| Formula | Symmetry | Case | Functional | Remark | Result | experiment |
|---|---|---|---|---|---|---|
| ordered NbWS<sub>1.5</sub>Se<sub>2.5</sub> | P3m1, no. 156 | substitutional Cl on the Se site (site 3 of 5), 20% Cl | PBE+D3(BJ) | - | density of states N(E) averaged over approximately E<sub>F</sub> ± 0.4 eV 0.224 states/eV per atom | - |
| L10 NiPt | P4/mmm, no. 123 | - | MEAM (force field) | - | volume per atom 13.0 Å3/atom | - |
| MgAl<sub>2</sub>TiO<sub>6</sub> | P-3m1, no. 164 | neutral missing O atom (next to 1 Al), 40-atom cell | r2SCAN | doubtful: the moment doesn't fit the electron count, so bands are partly filled on this k-mesh | total magnetization of the cell 1.15 μB; maximum spin magnetic moment on a single atom 0.148 μB | - |
| Cu3In2AlO6 | C2/m | (100) surface, 15.2 Å film | PBEsol | - | conduction band minimum below the vacuum level 4.56 eV | - |
| ZrTiO4 | P21 | - | vdW-DF-cx | doubtful: it includes the strain energy of another functional's geometry | formation energy per atom -3.46 eV atom⁻¹ | ZrTiO4 (alloy, Pbcn): formation enthalpy -2024 kJ/mol (298 K, oxide-melt solution calorimetry) |
| ScIn<sub>3</sub>Te<sub>4</sub> | - | (100)-oriented slab, about 8 Å thick | PBE | - | conduction band minimum below the vacuum level 4.28 eV | - |
| CoCuAl<sub>2</sub> | P4/mmm, no. 123 | neutral antisite Cu on the Co sublattice, 32-atom cell | PW91 | doubtful | total magnetization of the cell 0.919 μB | - |
| ordered SiAs<sub>0.5</sub>P<sub>0.5</sub> | - | neutral missing As atom (site 3 of 3) in a sheet, 36-atom cell, from the pure elements | PET-OMat-S (machine-learned potential) | - | E<sub>f</sub> 2.43 eV | - |
| BaSrScTaO6 | F-43m | Pb substituting for Sc, 1 in 4 | PBEsol | doubtful | total magnetization of the cell 0.407 μB; maximum spin magnetic moment on a single atom 0.120 μB | - |
| Ge5Si3 | P3m1 | B substituting for Si (site 3 of 3), 1 in 12 | PBEsol | - | calculated E<sub>gap</sub> (HOMO-LUMO) 0.000 eV | - |
| akimotoite (magnesium metasilicate) | - | (10-11) slab, 7.9 Å film | r²SCAN+rVV10 | doubtful: it includes the strain energy of another functional's geometry | surface energy 2.11 J/m2 | - |
| CsCl-type ruthenium aluminide | - | - | LDA | - | lattice constant a 2.955 Å; density ρ 8.243 g/cc; mean nearest-neighbour distance 2.559 Å; minimum distance between any two atoms 2.559 Å | a = 2.992 Å (quoted from Fleischer et al.), density 7.95 g/cm³ (B2) |
| RbMo3Te3 | P63/m | (0001) surface, 4.6 Å film | PBE | - | calculated direct gap E<sub>g</sub>,dir 0.186 eV | - |
| Hf2Al3 | Fdd2 | - | r2SCAN | - | lattice constant a 9.479 Å; b lattice parameter 13.75 Å; lattice parameter c 5.494 Å | a = 9.529, b = 13.763, c = 5.522 Å (on the paper's own axes) |
| NiTi<sub>2</sub> | Fm-3m, no. 225 | - | PBEsol | - | lattice constant a 5.768 Å | - |
| TiTaNbC<sub>3</sub> | P3m1, no. 156 | substitutional vanadium on the Ta site, 1 in 4 | PBEsol | doubtful: it includes the strain energy of another functional's geometry | ΔE<sub>sub</sub> 0.68 eV | - |